At the DFT (r2SCAN) level, GaBiO2Te (I4mm) shows a calculated band gap Eg of 0.0 eV.
At the HSE06@PBE level, SnSi7C8 (Pm) (+1.5% shear strain between [010] and [100]) shows a calculated band gap Eg of 2.4 eV.
According to rev-vdW-DF2, MoWS4 (P-6m2) has a calculated band gap Eg of 0.9 eV. As measured, MoWS4 (alloy, P63/mmc) has a band gap of 1.4 eV (photoluminescence at ambient conditions).
At the rev-vdW-DF2 level, WSeTe (No. 187) shows a calculated band gap Eg of 0.5 eV.